CuAlI4, atomically thin sheet, strained -0.5% along both in-plane axes; DFT (PBE); electron affinity 4.21 eV
YLuAl2O6 (I-42m), at 20 GPa; DFT (r2SCAN); computed smallest direct gap 4.362 eV
InGaAsSb (R3m); PET-OMat-S (machine-learned potential); energy of formation -0.20 eV/atom
fcc Pd; DFT (PBE); volume 15.3 Å³/atom; vs measured: volume 14.75 Å³/atom (diffraction)
Zr5Co4Ni (P4/mmm); DFT (PBE); volume 16.3 Å³/atom
GeGaSb3Te7 (P3m1); DFT (PBE) (remark: doubtful: it includes the strain energy of another functional's geometry); energy of formation -0.12 eV/atom
ScSbSeTe2 (P21/m); SCAN; mean electron mass 0.64 m_e
TiNbO4 (Pmma), uniaxially strained by -0.75% along [010]; DFT (r2SCAN); volume 18.1 Å³/atom
CdZn3S2Se2 (P3m1); DFT (PBEsol); energy of formation -0.68 eV/atom
TaNbP2 (Imm2), (001)-plane biaxial strain: +3%, cell clamped out of plane; PET-OMAD-S (machine-learned potential) (remark: without LO-TO splitting); top optical phonon 357 cm-1
SbPbS2 (P63/mmc); DFT (PBEsol); density of states within about 0.2 eV of the Fermi level 0.341 states/eV per atom
GeSiC2 (P-6m2), uniaxially strained by +1% along [0001]; PBEsol+D3(BJ)-ATM; static permittivity 18.9
SiO2 (P212121), -1.5% biaxial strain in the (100) plane; DFT (PBE); lattice constant a 7.071 Å; lattice constant b 7.079 Å; lattice constant c 7.080 Å; density 2.252 g/cm³; mean distance to the nearest neighbour 1.626 Å; shortest distance from O to its first shell of neighbours 1.626 Å; vs measured: SiO2 (P212121): a = 7.09, b = 7.22, c = 7.3 Å (diffraction, on the paper's own axes); unstrained SiO2 (β-tridymite, P212121): density 2.239 g/cm³ (428 K)
Pb2STe (Pmm2), -3% biaxial strain in the (100) plane; DFT (PBEsol); energy relative to the unstrained cell 13.24 meV/atom; mean in-plane stress, positive in tension -2.301 GPa
Mg2LaTaO6 (R-3), ε_biax = -1% in the (0001) plane; DFT (PBEsol); lattice constant a 5.511 Å; lattice constant c 14.38 Å; density 6.117 g/cm³; mean distance to the nearest neighbour 2.036 Å; shortest distance from La to its first shell of neighbours 2.386 Å; longest distance from La to its first shell of neighbours 2.386 Å
ZnSiN2 (R3m); PW91; computed smallest direct gap 0.752 eV
zinc-blende ZnS (F-43m), -1.6% uniaxial strain along [001]; PET-OMAD-S (machine-learned potential); volume 19.1 Å³/atom; vs measured: unstrained ZnS (F-43m): volume 19.78 Å³/atom (diffraction)
Zr4CN3 (Pm-3m); DFT (PBEsol); Poisson's ratio (Hill average) 0.238; longitudinal speed of sound in a polycrystal 8.186 km/s; transverse speed of sound in a polycrystal 4.798 km/s; elastic Debye temperature 691.0 K
AsI3 (R-3), at 4 GPa; B3PW91; computed smallest direct gap 2.948 eV
Pb2GeS3 (P3m1); MACE-MPA-0 (machine-learned potential) (remark: without LO-TO splitting); top optical phonon 258 cm-1
CoCu2Ni (Cm), keeping the CoPt2Ni lattice; LDA (VWN); density of states within about 0.2 eV of the Fermi level 1.130 states/eV per atom; mean Fermi velocity 2.277 10⁵ m/s; spin polarisation near the Fermi level -64.60 %; largest spin moment on one atom 1.736 μB
BaPbCuO3 (Imm2), at 2.5 GPa; PET-OMat-S (machine-learned potential); volume 16.2 Å³/atom
alpha-Ga4GeO8, ε_biax = -2% in the (010) plane; GFN1-xTB (tight binding); energy relative to the unstrained cell 5.712 meV/atom; mean in-plane stress, positive in tension -4.058 GPa
La2PbTiO6 (P4/mmm); TPSS (remark: doubtful: it includes the strain energy of another functional's geometry); energy of formation -2.38 eV/atom
InAlGa2N3P (Pm), -1% biaxial strain in the (001) plane; DFT (r2SCAN); volume 14.0 Å³/atom
Ta2VMn (P2/m), ε_biax = +1% in the (001) plane; revPBE; density of states within about 0.2 eV of the Fermi level 0.994 states/eV per atom; mean Fermi velocity 3.698 10⁵ m/s
KCuH2O2 (Pm); GW (G₀W₀@PBE); computed smallest direct gap 2.123 eV
Sr6PbSnO2 (P4/mmm); DFT (LDA); volume 25.7 Å³/atom
Fe3NiB2 (Cmcm), ε_biax = -1% in the (001) plane; DFT (LDA); density of states within about 0.4 eV of the Fermi level 0.721 states/eV per atom; spin polarisation near the Fermi level -25.29 %; largest spin moment on one atom 2.149 μB
FeCoNi (I4mm); MACE-MPA-0 (machine-learned potential); volume 11.3 Å³/atom
SrCaTi2O6 (I-42m); MACE-MPA-0 (machine-learned potential); energy of formation -3.28 eV/atom
Zr2Nb2MoC5 (R-3m); PET-OMat-S (machine-learned potential); energy of formation -0.56 eV/atom